First-principles data

Calculations on Sc5Si3 (P63/mcm) with rev-vdW-DF2 yield a formation energy per atom of -0.79 eV atom⁻¹. When it is measured, the formation enthalpy is -719.1 kJ/mol (solute-solvent drop calorimetry at 1473 K).

Calculations on Ti2SnC MAX phase (P63/mmc) with rev-vdW-DF2 yield an atomic volume of 14.8 Å^3/atom.

Calculations on rock-salt cadmium oxide with optB86b-vdW yield a P-wave velocity of 5.02 km/s, a transverse sound speed cT of 2.45 km/s and a Debye temperature θD of 347 K. As measured, CdO (Fm-3m) has a Debye temperature of 255 K (NaCl structure, diffraction, neutral-atom scattering factors, X-ray Debye-Waller factors).

Calculations on chalcopyrite-type zinc tin phosphide with r2SCAN+D3 yield a stiffness matrix element C33 of 117 GPa, a stiffness matrix element C44 of 58.2 GPa and a stiffness matrix element C66 of 57.9 GPa.

Calculations on BaSO4 (Pnma) with rVV10 yield a stiffness matrix element C33 of 114 GPa, a stiffness matrix element C44 of 6.2 GPa and a stiffness matrix element C66 of 25.8 GPa.

With r2SCAN+rVV10, we obtain for Cu3KS2 (C2/m, No. 12) a formation energy per atom of -0.57 eV atom⁻¹.

Calculations on aluminum oxyhydroxide (Pmn2_1, No. 31) with BEEF-vdW yield an atomic volume of 7.4 Å^3/atom. When AlO(OH) (Pmn21) is measured, the volume is 7.05 Å³/atom (diffraction).

With r2SCAN+D3, we obtain for cubic BaTiO3 (Pm-3m) a shear modulus (isotropic average) of 122 GPa, an orientation-averaged Young's modulus of 301 GPa, an effective isotropic Poisson ratio of 0.229, a stiffness matrix element C11 of 326 GPa, a stiffness matrix element C12 of 115 GPa and a stiffness matrix element C13 of 115 GPa. As measured, BaTiO3 (Pm-3m) has a Young's modulus of 120 GPa (cubic, ceramic, above Tc), a C11 of 214 GPa (cubic) and a C12 of 140 GPa (cubic). As measured, BaTiO3 (P4mm) has a Poisson's ratio of 0.3 (ceramic, poled, 5.55 g/cm3). As measured, BaTiO3 (tetragonal, P4mm) has a shear modulus of 67 GPa (polycrystal, 293 K).

Calculations on δ-YH2 (Fm-3m) with optB86b-vdW yield a lattice parameter a of 5.193 angstrom. In the lab, it shows a = 5.205 Å.

With HSE06 with spin-orbit coupling, we obtain for NaO6ScSe2 (Pnma, No. 62) (at the r²SCAN equilibrium geometry) a calculated lowest direct bandgap of 5.43 eV. In experiments on it, the optical gap is 5.5 eV (298 K, UV-vis diffuse reflectance).

With B3LYP, we obtain for thallium selenoiodide (P4/mnc, No. 128) (remark: it relaxed far from the starting structure) a formation energy per atom of -0.76 eV atom⁻¹. Measurements on it find a formation enthalpy of -609.7 kJ/mol (298 K, EMF).

With LDA, we obtain for C14 Mn2Ta a net magnetization of 0.00 μ_B/atom.

Calculations on Bi2Cl3Cs3I6 (P-3m1, No. 164) with HSE06 yield a calculated lowest direct bandgap of 2.89 eV. As measured, it has an optical gap of 2.07 eV.

With HSE06, we obtain for KH3Se2O6 (Pbcn) a lattice parameter a of 16.454 angstrom, a cell parameter along the b axis of 6.428 angstrom and a lattice constant c of 6.442 angstrom.

With B3LYP, we obtain for NaCl-type tin telluride (remark: negative for an imaginary frequency, so the structure is unstable in this method; without LO-TO splitting) a highest phonon wavenumber at q = 0 (without LO–TO splitting) of -79 cm^-1. As measured, it has a zone-centre TO phonon of 3.2 meV (rock salt, 4 K).

With vdW-DF3-opt2, we obtain for bismuth tellurochloride (P6_3mc, No. 186) a formation energy per atom of -0.66 eV atom⁻¹. When it is measured, the formation enthalpy is -165.2 kJ/mol (298 K, from decomposition vapour pressure data).

Calculations on yttrium hexaboride (Pm-3m, No. 221) with PBEsol yield a stiffness matrix element C33 of 473 GPa, a stiffness matrix element C44 of 31.9 GPa and a stiffness matrix element C66 of 31.9 GPa.

With HSEsol, we obtain for Rb3Ta2AsS11 (Cc) a lattice parameter a of 14.411 angstrom, a cell parameter along the b axis of 13.005 angstrom, a lattice constant c of 9.590 angstrom and a β angle of 98.52 deg.

With PBE, we obtain for CdI2-type hafnium ditelluride a lattice parameter a of 3.976 angstrom and a lattice constant c of 7.220 angstrom. Experiment gives it a = 3.949, c = 6.651 Å (octahedral coordination).

Calculations on Tl4Ta2S11 (P-1) with LDA yield an atomic volume of 23.4 Å^3/atom. Experiment gives it a volume of 25.74 Å³/atom (diffraction).

With r2SCANh, we obtain for cubic rubidium borohydride (F-43m, No. 216) a calculated electronic band gap of 7.21 eV.

With r2SCAN, we obtain for wolframite nickel tungstate a lattice parameter a of 4.581 angstrom, a cell parameter along the b axis of 5.665 angstrom and a lattice constant c of 4.905 angstrom. When it is measured, a = 4.599, b = 5.664, c = 4.91 Å (powder X-ray diffraction, on the paper's own axes).

With vdW-DF2, we obtain for half-Heusler MnNiSb a lattice parameter a of 6.094 angstrom. Experimentally, it has a = 5.92 Å (C1_b half-Heusler).

With BLYP, we obtain for ilmenite NiTiO3 (R-3) (remark: the highest of several in any direction) a zone-center LO phonon frequency of 674 cm^-1.